| formula | space group | theory | average volume per atom [A^3/atom] | measured |
|---|---|---|---|---|
| tetragonal Tb₄Si₂O₇S₃ | I4₁/amd | r2SCAN | 15 | volume 14.74 Å³/atom (diffraction) |
| monoclinic La₂IrSi₂ (lanthanum iridium silicide) | C2/m | r2SCAN | 23 | - |
| Nb6VFe | I4/mmm | r2SCAN | 17 | - |
| BaCeO2Cl | P4mm | r2SCAN+U | 25 | - |
| CaPd6Al12 | R-3m | r2SCAN | 17 | - |
| La12Ru3In2 | I4/mmm | r2SCAN | 32 | - |
| Fe2GaSi | P4/mmm | r2SCAN | 11 | - |
| tetragonal intermetallic CuGa₂ | I4/mcm | r2SCAN | 15 | CuGa2 (P4/mmm): volume 15.59 Å³/atom (diffraction) |